Measurements on MgSiN2 (Pna21) find a smallest direct gap of 6.35 eV (film, optical transmittance). According to HSE06@PBE, chalcopyrite MgSiN2(110) surface (4.9 Å thick) has a theoretical min. direct gap of 3.418 eV. When bulk SnS2 (P-3m1) is measured, the smallest direct gap is 2.88 eV (optical measurement). At the TPSS level, a two-dimensional (2D) nanosheet of 2H-SnS2 in P-3m1 (3-layer slab) shows a theoretical min. direct gap of 1.829 eV. In the lab, TiCoSb (F-43m) shows a = 5.883 Å (C1b half-Heusler, X-ray powder diffraction). According to DFT-PBEsol, half-Heusler TiCoSb in F-43m has an a-axis lattice constant of 5.817 Å. According to DFT (r2SCAN), substitutional Bi on the Si site (site 2 of 3) in Si6GeC5 in P31m (5.56% Bi substitution) has a total magnetic moment per cell of 0.925 μ_B and a maximum local spin moment of 0.147 μ_B. According to SevenNet-l3i5 (machine-learned potential), Sc5InN6(100) surface in C2/m (14.4 Å thick) has an E_surf of 2.5 J/m2. According to DFT (LDA), PtPdF8(100) surface in C2 (10.1 Å thick) has a vacuum work function of 8.9 eV. At the DFT (r2SCAN) level, Ca3Au(100) surface in Pnma (7.8 Å thick) shows a vacuum work function of 2.5 eV. At the TPSS level, a (001) thin film of ordered Hf0.5Ti0.5O2 (thickness ≈ 7 Å, indices referred to the ordered cell, Te substituted for the outermost O) shows a VBM depth below vacuum of 5.1 eV. According to MACE-MPA-0 (machine-learned potential), Al2TaNbO8 in P2 has a formation energy per atom of -3.0 eV atom⁻¹. At the DFT-PBE level, Ga2ScAlSe6 in R3 shows an average volume per atom of 23 Å³ per atom. At the DFT (LDA) level, Ga5AlSb6 in Pm shows a Ga–neighbour distance averaged over the 4 closest atoms of 2.625 Å. At the DFT (r2SCAN) level, substitutional In on the Bi site in MgBi in P-6m2 ((0001)-oriented, in-plane biaxial strain of +1%, 1 of 18 sites doped) (remark: doubtful: it includes the strain energy of another functional's geometry) shows an energy of substitution of -0.4 eV. At the r2SCAN+rVV10 level, a two-dimensional (2D) nanosheet of β-MgCl2 in P-3m1 (layer count 1) shows an electron affinity of 1.6 eV. In experiments on YTaO4 (P2/c), the optical gap is 5.1 eV (at an unstated temperature, from absorption and luminescence, on a powder). At the DFT-PBE level, YTaO4 in P21 shows a theoretical maximum gap around the Fermi energy of 3.214 eV and a theoretical electronic gap between occupied and empty levels of 3.214 eV. At the DFT-PBEsol level, hcp Al shows a DOS near EF (about ±0.2 eV) of 0.413 states/eV per atom and a Fermi-surface average of vF of 15.21 10⁵ m/s. According to PET-OMAD-S (machine-learned potential), In2Ga3As4Sb(11-20) surface in R3m (8.4 Å thick) has an E_surf of 0.5 J/m2. According to DFT-PBE, the (101) surface of GdFe2Sb2 in I4/mmm (7.5 Å film) has a vacuum work function of 4.6 eV. At the HSE06@PBE level, Ga5AlAs6 in P1 shows a theoretical maximum gap around the Fermi energy of 1.342 eV and a theoretical electronic gap between occupied and empty levels of 1.342 eV. At the rev-vdW-DF2 level, Ga4TeSeS2 in Cm shows a reciprocal of the direction-averaged inverse hole effective mass of 0.360 m₀. At the revTPSS level, Al4PAs2Sb(11-20) surface in R3m (8.2 Å thick) (remark: doubtful: it includes the strain energy of another functional's geometry) shows an E_surf of 0.6 J/m2. Measurements on SiO2 (P41212) find a volume of 14.36 Å³/atom (301 K, diffraction). According to rigid-ion Morse (force field), α-cristobalite SiO2 in P41212 has an average volume per atom of 13 Å³ per atom. When CdS (P63mc) is measured, the electron affinity is 4.5 eV (approximate value). According to PBE0@PBE, hexagonal CdS(10-10) surface (3.6 Å thick) has an electron affinity of 3.1 eV. According to MACE-MPA-0 (machine-learned potential), In2AlNP2(11-20) surface in P3m1 (3.8 Å thick) has an E_surf of 0.5 J/m2. At the DFT (LDA) level, Mg2Ti3SnO10 in Cm (remark: doubtful) shows a reciprocal of the direction-averaged inverse hole effective mass of 1.159 m₀. According to PET-OMat-S (machine-learned potential), the (100) surface of ZrSiO4 in I-4m2 (7.4 Å film) has an E_surf of 0.6 J/m2. According to rSCAN, MnCoSn2O6 in R3 (remark: not the ground state; doubtful: it includes the strain energy of another functional's geometry) has a formation energy per atom of -1.8 eV atom⁻¹. At the DFT (LDA) level, a neutral Zn vacancy in L12 NbZn3 in Pm-3m (32-atom cell) shows a DOS near EF (about ±0.4 eV) of 0.444 states/eV per atom. At the MACE-MPA-0 (machine-learned potential) level, a neutral vacancy on the vanadium sublattice in VNbSe4 in P-6m2 (24-site supercell, all Δμ = 0 relative to the elemental phases) (remark: doubtful: it includes the strain energy of another functional's geometry) shows an E_f of 3.2 eV. According to SevenNet-0 (machine-learned potential), VNbCN in P3m1 has a lowest optical-branch frequency at the BZ center (negative for an imaginary mode) of 74.74 1/cm. At the revPBE level, Sc3In2AlN6(100) surface in C2/m (9.5 Å thick) shows a VBM depth below vacuum of 3.6 eV. At the DFT-PBE level, NiFe in P-6m2 (remark: doubtful: it includes the strain energy of another functional's geometry) shows a formation energy per atom of 0.0 eV atom⁻¹. At the DFT-PBE level, a neutral In-on-As antisite in Ni6InAs in P4/mmm (32-atom cell) (remark: doubtful) shows a spin polarization ratio near the Fermi energy of -8.58 % and a total magnetic moment per cell of 1.549 μ_B.